We ran HSE06 on Cl2Rb (I4/mmm) (+1.5% biaxial strain in the (110) plane) and found that its volume is 39.8 Å³ per atom.
When CuNi5 (P-6m2) (+0.75% biaxial strain in the (0001) plane) is calculated with r2SCAN, the volume is 10.8 Å³ per atom.
We ran EAM (force field) on Ti3MoAlCo (Amm2) and found that its volume is 16.2 Å³ per atom.
We ran r2SCAN+D3(BJ) on Kr (Fm-3m) (at 2 GPa) and found that its volume is 35.8 Å³ per atom.
When Ni2S3 (R-3m) (at 4.5 GPa) is calculated with r2SCAN+rVV10, the volume is 14.1 Å³ per atom.
When GaNTi6 (R-3) is calculated with PBEsol, the volume is 14.8 Å³ per atom.
When Al5As4In2Sb3 (R3m) (+0.75% uniaxial strain along [0001]) is calculated with r2SCAN, the volume is 27.3 Å³ per atom.
We ran MEAM (force field) on Cr3Fe (Cmcm) (-2.4% biaxial strain in the (001) plane) and found that its volume is 11.5 Å³ per atom.
When Au2Ga2HfMg2 (R-3m) is calculated with r2SCAN, the volume is 18.5 Å³ per atom.
We ran PBEsol on Pb6PtSr (P4/mmm) and found that its volume is 30.9 Å³ per atom.
When Ni3Zr2 (Cmce) is calculated with SevenNet-0 (machine-learned potential), the volume is 15.6 Å³ per atom.
We ran r2SCAN on CaIn4Pd (Cmcm) and found that its volume is 23.7 Å³ per atom.
We ran vdW-DF2 on AsBaO3 (Fm-3m) and found that its volume is 14.7 Å³ per atom.
We ran MACE-MPA-0 (machine-learned potential) on Rh (R-3m) (at 6 GPa) and found that its volume is 13.8 Å³ per atom. Experiment gives Rh (Fm-3m) at ambient pressure a volume of 13.75 Å³/atom (diffraction).
We ran PBEsol on ordered Hf0.5Zr0.5WSi2 (Pmmm) and found that its volume is 15.6 Å³ per atom.
We ran CHGNet 0.3.0 (machine-learned potential) on MgScTi4Co6 (I4/mmm) and found that its volume is 13.7 Å³ per atom.
We ran PBEsol on MnMo3V4 (P4/mmm) and found that its volume is 13.5 Å³ per atom.
When CoNi4Pd2 (R3m) is calculated with PBEsol, the volume is 11.8 Å³ per atom.
We ran r2SCAN+D3(BJ) on fcc Ar (Fm-3m) (at 6 GPa) (remark: doubtful) and found that its volume is 24.2 Å³ per atom.
We ran PET-OMat-S (machine-learned potential) on Au2Pt3Ti (Cmmm) and found that its volume is 16.2 Å³ per atom.
We ran PBEsol on F6HfNb (Fm-3m) (-1% biaxial strain in the (111) plane) and found that its volume is 17.5 Å³ per atom.
When MgPt4Ni2Pd2 (Imm2) is calculated with PBEsol, the volume is 14.0 Å³ per atom.
We ran MACE-MPA-0 (machine-learned potential) on O4RuTl4 (C2/m) (remark: doubtful: it relaxed to a cell whose proportions differ from the given one's by over 8%) and found that its volume is 23.0 Å³ per atom.
When Nb8V (I4/mmm) (-2.4% uniaxial strain along [001]) is calculated with GFN1-xTB (tight binding), the volume is 17.7 Å³ per atom.
When Rb2CsRhF6 (Fm-3m) is calculated with PBEsol, the volume is 20.4 Å³ per atom.
We ran r2SCAN+D3(BJ) on C14H12Cl6Si2 (P-1) (+1.5% biaxial strain in the (001) plane) and found that its volume is 13.4 Å³ per atom. When unstrained C14H12Cl6Si2 (P-1) is measured, the volume is 13.78 Å³/atom (293 K, diffraction).
When BiIn2LaO6 (Pmn2_1) (-0.5% biaxial strain in the (010) plane) is calculated with PBEsol, the volume is 13.7 Å³ per atom.
We ran r2SCAN on Cu3Ni4 (I4/mmm) (remark: doubtful) and found that its volume is 11.0 Å³ per atom.
We ran PBEsol on AuBi4Pd5 (Immm) (at 6 GPa) and found that its volume is 19.7 Å³ per atom.
When In2N6Sc3Y (Amm2) (-1.2% biaxial strain in the (001) plane) is calculated with rSCAN, the volume is 12.2 Å³ per atom.
We ran WC on ordered PbHf0.5Ti0.5O3 (P4/mmm) and found that its volume is 13.1 Å³ per atom.
We ran PET-OMAD-S+D3(BJ) (machine-learned potential) on Bi2Ge2O7 (Fd-3m) (+2.4% uniaxial strain along [001]) and found that its volume is 11.9 Å³ per atom.